LiAgTaNbO6 (R3); DFT (PBEsol) (remark: doubtful: two programs disagree under PBEsol); electron effective mass m*: 1.42 m₀
cubic TaNbWMo (F4̄3m, cubic); DFT (PBEsol) (remark: without LO-TO splitting); maximum zone-center phonon frequency (no LO-TO splitting): 243 cm^-1
Sb2Se2Te (R3m), +1% uniaxial strain along [0001]; PET-MAD-S 1.6+D3(BJ) (machine-learned potential); atomic volume: 29.1 A^3/atom [measured: unstrained Sb2Se2Te (R3m): volume = 28.79 Å³/atom (diffraction)]
rhombohedral Sc₃As₂ (R3̄m, rhombohedral); DFT (PBEsol); C33: 114.9 GPa; C44: 22.60 GPa; νH: 0.317; polycrystalline longitudinal sound velocity: 4.903 km s⁻¹; transverse wave speed cT in a polycrystalline solid: 2.538 km s⁻¹; Debye temperature from elastic wave velocities: 301.9 K
cubic IrRhZnAl (F4̄3m, cubic), (110) biaxial strain, ε = -2.4%; optB88-vdW; average DOS within approximately ±0.2 eV of the Fermi level: 0.254 states/eV per atom; mean carrier speed at the Fermi energy: 8.971 10⁵ m/s; strain energy: 20.46 meV per atom; avg. in-plane stress (+ = tension): -10.46 GPa
cubic PtPdSi (F4̄3m, cubic); DFT (PBEsol); atomic volume: 15.1 A^3/atom
ZrAl (P4/mmm); DFT (LDA); average DOS within approximately ±0.2 eV of the Fermi level: 0.741 states/eV per atom; mean carrier speed at the Fermi energy: 4.983 10⁵ m/s
cubic Ba₂AuBi (Fm3̄m, cubic); TASK; calculated lowest direct band-gap energy E_dir: 1.714 eV
orthorhombic Hf₂MoN₃ (Immm, orthorhombic); DFT (PBEsol); average DOS within approximately ±0.2 eV of the Fermi level: 0.359 states/eV per atom; shear modulus (VRH average): 113.0 GPa; Young's modulus (Voigt–Reuss–Hill average): 301.3 GPa; νH: 0.333; polycrystalline longitudinal sound velocity: 5.999 km s⁻¹; transverse wave speed cT in a polycrystalline solid: 3.003 km s⁻¹
orthorhombic In₂Ga₂AsBi₃ (Pmm2, orthorhombic); DFT (PBEsol); formation energy per atom: 0.02 eV/atom
cubic Mn₃Ga (Fm3̄m, cubic); r2SCAN+rVV10 (remark: not the ground state); atomic volume: 14.3 A^3/atom
orthorhombic Na₃VS₂Se₂ (Fmm2, orthorhombic); r2SCANh; calculated lowest direct band-gap energy E_dir: 1.638 eV
rhombohedral Ca₃Zn₃BiP₂H₃ (R3, rhombohedral); PET-OMat-S (machine-learned potential) (remark: without LO-TO splitting); maximum zone-center phonon frequency (no LO-TO splitting): 1241 cm^-1
monoclinic Sr₂Ca₂Cd₂P₂BiSb (Cm, monoclinic); r2SCAN+SOC; calculated lowest direct band-gap energy E_dir: 0.622 eV
tetragonal CsRbMg₂P₂ (P4mm, tetragonal); PET-OMAD-S (machine-learned potential); C44: 12.09 GPa; νH: 0.214; polycrystalline longitudinal sound velocity: 3.741 km s⁻¹; transverse wave speed cT in a polycrystalline solid: 2.257 km s⁻¹; Debye temperature from elastic wave velocities: 247.2 K
KLi2As (R3m); DFT (LDA); formation energy per atom: -0.64 eV/atom